First-principles data

crystal; symmetry; system; theory; remark; result; experiment
cubic ScN; -; +3% isotropic strain within the (111) plane; PBE; -; "energy difference ΔE with respect to the unstrained lattice 28.07 meV/atom; half-trace of the in-plane stress tensor (compression negative) 12.62 GPa"; -
Ca2SrP2O8; R-3m; -; HSE06; -; calculated E_g (direct) 7.487 eV; -
CoNiGe4; P4/nmm; constrained to the CoNiSi4 lattice; PBE; -; near-Fermi-level density of states (DOS, window half-width ≈ 0.4 eV) 0.268 states/eV per atom; -
Mg2ZnO3; P-3m1; uniaxial [0001] strain of -3.6%; BLYP; -; "energy difference ΔE with respect to the unstrained lattice 11.87 meV/atom; uniaxial stress σ (positive in tension) -9.931 GPa"; -
K6ZnTe4; P6_3mc; +2% (0001) biaxial strain, out-of-plane dimension fixed; HSE06@PBE; -; calculated band gap 2.19 eV; -
cubic perovskite BaNbO3; Pm-3m; -; PBEsol; -; mean atomic volume 13.5 A^3/atom; volume = 13.18 Å³/atom (diffraction)
W3Mn3B4; Amm2; uniaxial [001] strain of +3%; optB86b-vdW; -; magnetic moment 0.51 μ_B/atom; -
In5P4As; R3m; +6.75% shear deformation between [0001] and [1-100]; r2SCAN; -; "average nearest-neighbor distance 2.562 Å; minimum first-shell distance around As 2.596 Å; maximum first-shell As–neighbour separation r_max 2.640 Å"; -
ScAuO2; R-3m; under 10 GPa pressure; r2SCAN; -; "elastic stiffness constant C33 466.4 GPa; elastic stiffness constant C44 8.71 GPa; Poisson's ratio (Hill) 0.407"; -
Ba2YInSe5; Cmc2_1; -; LDA; -; m_e* 0.20 m_e; -
Mg4Zr2SnSiN8; P1; constrained to the Mg4Ge2SnSiN8 lattice; PBE; -; calculated E_g (direct) 3.145 eV; -
WMoTe4; P-6m2; -; rev-vdW-DF2; doubtful; harmonic mean of the directional hole effective masses 1.445 m_e; -
epsilon-In2S3; -; +2.4% (0001) biaxial strain, out-of-plane dimension fixed; PBE; -; "energy difference ΔE with respect to the unstrained lattice 13.34 meV/atom; half-trace of the in-plane stress tensor (compression negative) 3.690 GPa"; -
InGaSe2; -; sheet, +2% uniaxial strain along a shortest lattice vector, other dimensions held; LDA; -; calculated E_g (direct) 1.449 eV; -
Sr2TiPbO6; I4/m; -; PBE; without LO-TO splitting; maximum zone-center phonon frequency (no LO-TO splitting) 698 cm^-1; -
Al6AsSb5; Cm; -; PBE0; -; calculated E_g (direct) 2.201 eV; -
HfZrGe2O8; C222; on the lattice of HfZrMo2O8; HSEsol; -; calculated E_g (direct) 4.082 eV; -
In2GaPSb2; I-4m2; uniaxial [001] strain of -2%; PBE0; -; calculated E_g (direct) 1.001 eV; -
hexagonal close-packed Ni; -; ferromagnetic order; PBEsol; -; magnetic moment 0.64 μ_B/atom; Ni (fcc, Fm-3m): saturation moment per atom = 0.61 μB (0 K)
ZrHfSi2; P2_1/m; -; WC; -; enthalpy of formation -0.96 eV per atom; -
PbZrO3; P4mm; -; MS2; -; harmonic mean of the directional hole effective masses 0.558 m_e; -
MoReSSe3; P3m1; -; r2SCAN; -; near-Fermi-level density of states (DOS, window half-width ≈ 0.2 eV) 0.567 states/eV per atom; -
MgTe; Fm-3m; P3221 starting geometry; LDA; -; mean atomic volume 25.5 A^3/atom; MgTe (P63mc): volume = 32.42 Å³/atom (diffraction)
NiCuSe2S2; P2/m; -; PBEsol; -; mean atomic volume 16.7 A^3/atom; -